Computed values

AgInS2 (Pmn21, #31)
functional: PBEsol
volume per atom: 24.1 A^3/atom
observed: AgInS2 (R-3m): volume 19.76 Å³/atom (diffraction)

Cu5Ni4(101) surface (I4/mmm, #139), slab thickness = 9.5 Å
functional: MEAM (force field)
surface energy per unit area: 1.62 J/m²

Al2As6Ga5P (I-4m2, #119)
functional: r²SCAN
unit-cell parameter a: 3.991 angstrom
c-axis lattice parameter: 39.44 angstrom

CSi15 (Cmm2, #35), neutral Cu interstitial, silicon-rich, 32 atoms/cell
functional: r²SCAN
formation energy: 1.45 eV

Se4Ti5 (I4/m, #87), Bi replacing Ti (7-fold site), 10% Bi doping
functional: r²SCAN
density of states within about 0.4 eV of the Fermi energy: 0.681 states/eV per atom

NbO8ScSi2 (I-4, #82), Ga replacing Si (site 2 of 2), 1/4 substitution
functional: PBEsol
net spin magnetic moment per cell: 0.963 Bohr magnetons
maximum local spin moment: 0.087 Bohr magnetons

In4Sc4Y5 (P-1, #2), Hf replacing Sc, 1/8 substitution
functional: mBEEF
remark: doubtful: it includes the strain energy of another functional's geometry
substitution energy: 0.52 eV

Sc6Se5Sn (C2/m, #12)
functional: r²SCAN
density of states within about 0.4 eV of the Fermi energy: 0.543 states/eV per atom